Cr2CoSe4 (C2/m) / OFR2 / theoretical band gap: 0.0 eV
CrTe2 (Pnnm) / DFT (r2SCAN) (remark: not the ground state) / magnetic moment: 0.0 μB per atom; vs measured: CrTe2 (P-3m1): saturation moment per atom 0.5667 μB
Co3Mn2Si (P63/mmc), using the Ti2Co3Si cell parameters / PBEsol+SOC / density of states within about 0.4 eV of the Fermi level: 1.143 states/eV per atom / largest spin moment on one atom: 3.316 μB / largest orbital moment on one atom, in size: 0.066 μB
CrLiCs2H6 (P-3m1), FM ordering / DFT (PBEsol) / formation energy: -0.2 eV per atom
HfNi2Si2 (I4/mmm), +0.5% uniaxial strain along [110] / PET-OMAD-S (machine-learned potential) / energy relative to the unstrained cell: 0.149 meV/atom / uniaxial stress, positive in tension: 0.705 GPa
WO3 (P21/c) / SevenNet-0 (machine-learned potential) / volume: 14 Å³ per atom; vs measured: WO3 (P4/nmm): volume 13.83 Å³/atom (diffraction)
InBa2SbP (P21/m) / PET-OMat-S (machine-learned potential) / volume: 37 Å³ per atom
Sn2Te3 (P1) / hybrid DFT (HSE06) / theoretical band gap: 0.6 eV
K2Tl3 (I4/mmm) / PET-OMat-S (machine-learned potential) (remark: without LO-TO splitting) / highest zone-center phonon: 131 cm⁻¹
SnTl3Ag2Zr2 (Fmmm) / SevenNet-0 (machine-learned potential) / bulk modulus: 77 GPa
TiSe2 (R-3m), at p = 4 GPa / r2SCAN+rVV10 / density of states within about 0.2 eV of the Fermi level: 0.269 states/eV per atom / mean Fermi velocity: 4.063 10⁵ m/s
Rh3V (P63/mmc) / revTPSS (remark: doubtful: it includes the strain energy of another functional's geometry) / formation energy: -0.4 eV per atom
Ga2CoTi6 (P-62m) / hybrid DFT (HSE06) / formation energy: -0.3 eV per atom
Cs3AuGe4 (Pmmn), -1.5% uniaxial strain along [010], other dimensions held / DFT (LDA) / hole mass (harmonic mean over directions): 0.442 m_e
Pt5Mn (P4/mmm) / DFT (r2SCAN) (remark: not the ground state) / transverse speed of sound in a polycrystal: 1.960 km/s / elastic Debye temperature: 265.5 K
brannerite-type V2ZnO6, +2% axial strain in the [001] direction / hybrid DFT (HSE06) / theoretical smallest direct gap: 3.777 eV / hole mass (harmonic mean over directions): 1.279 m_e; vs measured: unstrained V2ZnO6 (C2/m): smallest direct gap 2.6 eV (powder, diffuse reflectance)